{"compound": "orthorhombic RaMg2S2O", "space_group": "Immm, #71", "method": "PET-MAD-S 1.6 (machine-learned potential)", "G_Hill [GPa]": 33.24, "VRH Young's modulus [GPa]": 86.35, "VRH Poisson's ratio": 0.299, "polycrystalline longitudinal sound velocity [km/s]": 5.002, "isotropic aggregate VS [km/s]": 2.678, "θD from elastic constants [K]": 321.8}
{"compound": "Pb2CaS3", "space_group": "P-3m1", "method": "r²SCAN", "remark": "without LO-TO splitting", "maximum zone-center phonon frequency (no LO-TO splitting) [1/cm]": 268}
{"compound": "orthorhombic yttrium fluorosulfide", "space_group": "Pnma, #62", "method": "r²SCAN", "longest S–neighbour distance in the first coordination sphere [Å]": 3.046}
{"compound": "CaMg2AsBi", "space_group": "P3m1", "method": "PBEsol", "formation energy from the elements [eV/atom]": -0.72}
{"compound": "α-beryllium sulfate", "system": "pressurized to 3 GPa", "method": "GW (G₀W₀@PBEsol)", "computed minimum direct band gap [eV]": 10.93}
{"compound": "TaWSe2Te2", "space_group": "P3m1", "system": "-1% biaxial strain in the (0001) plane", "method": "r2SCAN+rVV10", "wavenumber of the lowest-lying optical phonon at the Brillouin zone centre (negative if imaginary) [1/cm]": 19.52}
{"compound": "tetragonal HfGa2Al", "space_group": "I4/mmm, #139", "method": "r2SCAN+SOC", "cell volume per atom [Å³ per atom]": 16.7}
{"compound": "monoclinic PbB2SeS3", "space_group": "C2, #5", "method": "TASK", "computed E_gap [eV]": 3.00}
{"compound": "trigonal AlSiCN", "space_group": "P3m1, #156", "system": "+2.4% isotropic strain within the (0001) plane", "method": "PBEsol", "cell volume per atom [Å³ per atom]": 10.8}
{"compound": "orthorhombic ordered Hg0.2Zn0.8S0.6Te0.4", "space_group": "Imm2, #44", "method": "r²SCAN", "cell volume per atom [Å³ per atom]": 24.1}
{"compound": "hexagonal Ti2S", "space_group": "P6_3/mmc, #194", "measured": "Ti2S (Pnnm): volume = 14.72 Å³/atom (diffraction)", "method": "LDA", "cell volume per atom [Å³ per atom]": 15.1}
{"compound": "tetragonal Ca2La4Pd3Pt3", "space_group": "I4/mmm, #139", "method": "HISS", "computed E_gap [eV]": 0.00}
{"compound": "monoclinic ordered Cd0.6Zn0.4S0.2Te0.8", "space_group": "Cm, #8", "system": "-1.2% isotropic strain within the (010) plane", "method": "Stillinger-Weber (force field)", "remark": "without LO-TO splitting", "maximum zone-center phonon frequency (no LO-TO splitting) [1/cm]": 405}
{"compound": "tetragonal Fr2CdH4", "space_group": "I4/mmm, #139", "method": "HSE06", "computed minimum direct band gap [eV]": 2.595}
{"compound": "orthorhombic ordered Sn0.5Ge0.5", "space_group": "Pmna, #53", "system": "ε = +2% along [010], all other strain components zero", "method": "PBEsol", "density of electronic states g(E) within roughly 0.2 eV on either side of the Fermi level [states/eV per atom]": 0.112, "E_strained − E_unstrained [meV atom⁻¹]": 3.231, "longitudinal stress in uniaxial tension (+) or compression (−) [GPa]": 1.842}
{"compound": "InAl2N3", "space_group": "Imm2", "method": "r2SCAN+D3(BJ)", "formation energy from the elements [eV/atom]": -1.12}
{"compound": "orthorhombic Sc4Pd4Ag3Au", "space_group": "Imm2, #44", "method": "PBEsol", "formation energy from the elements [eV/atom]": -0.66}
{"compound": "Bi4Se4IBr3", "space_group": "Cm", "method": "rVV10", "cell volume per atom [Å³ per atom]": 33.4}
{"compound": "orthorhombic Au2HgGeS2Te2", "space_group": "Fmm2, #42", "method": "r²SCAN", "remark": "doubtful: two programs disagree under PBEsol", "a-axis lattice constant [Å]": 8.474}
{"compound": "cubic Sc2GeSe4", "space_group": "Fd-3m, #227", "method": "PBEsol", "harmonic mean of the directional hole effective masses [m_0]": 0.331, "G_Hill [GPa]": 10.15, "VRH Young's modulus [GPa]": 28.69, "C11 [GPa]": 68.40, "C12 [GPa]": 48.23}
{"compound": "tetragonal cupric oxide", "space_group": "P4_2/mmc, #131", "measured": "CuO (C2/c): volume = 10.13 Å³/atom (diffraction)", "method": "LDA+U", "cell volume per atom [Å³ per atom]": 10.4}
{"compound": "cubic Zr2PdAu", "space_group": "Fm-3m, #225", "method": "r²SCAN", "density of electronic states g(E) within roughly 0.2 eV on either side of the Fermi level [states/eV per atom]": 1.125, "⟨vF⟩ [10⁵ m/s]": 4.113}
{"compound": "tetragonal RhCu2In", "space_group": "P4/mmm, #123", "system": "ε_[001] = -1.2%, uniaxial", "method": "PBEsol", "density of electronic states g(E) within roughly 0.2 eV on either side of the Fermi level [states/eV per atom]": 0.264, "⟨vF⟩ [10⁵ m/s]": 6.351, "E_strained − E_unstrained [meV atom⁻¹]": 0.789, "longitudinal stress in uniaxial tension (+) or compression (−) [GPa]": -1.549}
{"compound": "triclinic KCdSbBr3Cl3", "space_group": "P1, #1", "method": "RS-DDH", "computed E_gap [eV]": 4.87}
{"compound": "tetragonal GaB2N2P", "space_group": "I-4m2, #119", "system": "pressurized to 6 GPa", "method": "M08-HX", "computed minimum direct band gap [eV]": 4.632}
{"compound": "tetragonal ZrRhAl2", "space_group": "P4/mmm, #123", "method": "HSE06", "density of electronic states g(E) within roughly 0.2 eV on either side of the Fermi level [states/eV per atom]": 0.506, "⟨vF⟩ [10⁵ m/s]": 5.206}
{"compound": "tetragonal MgLaZnIn2", "space_group": "I4mm, #107", "method": "r²SCAN", "cell volume per atom [Å³ per atom]": 24.3}
{"compound": "orthorhombic YSc3As3S", "space_group": "Amm2, #38", "method": "r²SCAN", "density of electronic states g(E) within roughly 0.4 eV on either side of the Fermi level [states/eV per atom]": 0.248, "maximum zone-centre phonon frequency ω_max of the modelled cell [1/cm]": 281.8, "Sc4As3S–Y4As3S mixing energy (Cmmm endmembers as reference) [meV atom⁻¹]": 13.06}
{"compound": "tetragonal ordered AlAs0.5Sb0.5", "space_group": "P-4m2, #115", "method": "rSCAN", "cell volume per atom [Å³ per atom]": 26.1}
{"compound": "trigonal Sn2CrMoS8", "space_group": "P3m1, #156", "method": "r2SCAN+rVV10", "remark": "not the ground state", "density of electronic states g(E) within roughly 0.4 eV on either side of the Fermi level [states/eV per atom]": 0.188, "spin polarisation in the vicinity of the Fermi level [%]": 56.25, "maximum atom-resolved spin moment [Bohr magnetons]": 2.557}
{"compound": "tetragonal LuZrTi4Co6", "space_group": "I4/mmm, #139", "method": "PBEsol", "magnetization M [μB per atom]": 0.00}
{"compound": "InGaSe2I2", "space_group": "Cm", "system": "+1.5% biaxial strain in the (010) plane, other dimensions held", "method": "LDA", "computed minimum direct band gap [eV]": 0.967}